{"formula": "trigonal LiMg2Ag3", "sg": "P-3m1", "xc": "PBE", "c-axis unscreened plasma energy [eV]": 7.765, "ρ_0λ averaged over transport directions [10⁻¹⁶ Ω m²]": 9.393, "ρλ figure of merit for basal-plane transport [10⁻¹⁶ Ω m²]": 9.274, "ρλ along the c-axis [10⁻¹⁶ Ω m²]": 9.641, "alloy formation enthalpy from the Pm-3m parent compounds MgAg and LiAg [meV per atom]": -2.089, "Voigt-Reuss-Hill Poisson ratio ν_VRH": 0.352}
{"formula": "rhombohedral PbCdSeTe", "sg": "R3m", "case": "(11-20) slab, film thickness 8.7 Å", "xc": "WC", "ionization energy [eV]": 5.14}
{"formula": "LiInAsCl", "sg": "R3m", "xc": "PBEsol", "cell parameter a [Å]": 4.222, "c-axis lattice parameter [Å]": 20.10}
{"formula": "trigonal GaAlBi2", "sg": "P3m1", "xc": "r2SCAN", "remark": "without LO-TO splitting", "ω_max(Γ) [1/cm]": 289}
{"formula": "tetragonal Sr2TiRuO6", "sg": "I4/m", "case": "neutral O-site vacancy (V_O) (site 2 of 2), supercell size: 30 atoms", "xc": "PBE", "average outward displacement of the defect's nearest neighbors [Å]": 0.087, "max. displacement of host atoms [Å]": 0.160}
{"formula": "α-quartz SiO2", "sg": "P3_221", "case": "N incorporated on the O sublattice (N_O), 16.7% N doping", "xc": "LDA", "cell spin magnetic moment [Bohr magnetons]": 1, "maximum spin magnetic moment on a single atom [Bohr magnetons]": 0.282}
{"formula": "monoclinic Y2C2IBr", "sg": "Cm", "case": "atomically thin sheet, layer count 2", "xc": "PBE+D3(BJ)", "DOS near E_F (about ±0.2 eV) [states/eV per atom]": 0.295}
{"formula": "hexagonal TiTaSi2", "sg": "P-6m2", "xc": "PBE", "DOS near E_F (about ±0.4 eV) [states/eV per atom]": 0.511}
{"formula": "hexagonal Nb2GaC", "sg": "P6_3/mmc", "xc": "LDA", "DOS near E_F (about ±0.4 eV) [states/eV per atom]": 0.385}
{"formula": "GeBi2S2Te2", "case": "sheet", "xc": "PBEsol", "remark": "doubtful", "E_vac − E_CBM [eV]": 5.19}
{"formula": "tetragonal WO3", "sg": "P-42_1m", "case": "neutral interstitial O (O_i), supercell size: 32 atoms", "xc": "HSE06@PBE", "remark": "doubtful", "calculated largest gap near E_F [eV]": 2.397, "observed": "undoped WO3 (P21/c): band gap = 2.6 eV"}
{"formula": "tetragonal Co2HfSi2", "sg": "I4/mmm", "case": "(1 0 0) slab, film thickness 9.3 Å", "xc": "PBE", "DOS near E_F (about ±0.2 eV) [states/eV per atom]": 0.897}
{"formula": "TaPbSe2", "sg": "P-6m2", "xc": "LDA", "remark": "doubtful: it includes the strain energy of another functional's geometry", "E_f [eV per atom]": -0.67}
{"formula": "tetragonal Sr2TiNbO6", "sg": "I4/m", "xc": "PBE", "DOS near E_F (about ±0.4 eV) [states/eV per atom]": 0.210}
{"formula": "rhombohedral Hf3NbC4", "sg": "R-3m", "case": "(11-20) slab, film thickness 8.1 Å", "xc": "PBE", "average nearest-neighbour interatomic distance [Å]": 2.206, "slab thickness between the outermost nuclei [Å]": 6.468, "min. internuclear distance [Å]": 2.091}
{"formula": "tetragonal MgZnO2", "sg": "I4_1/amd", "case": "(0 0 1) slab, film thickness 4.3 Å", "xc": "HSE06@PBE", "calculated lowest direct bandgap [eV]": 4.017, "observed": "MgZnO2 (alloy, P63mc): band gap = 4.5 eV (film)"}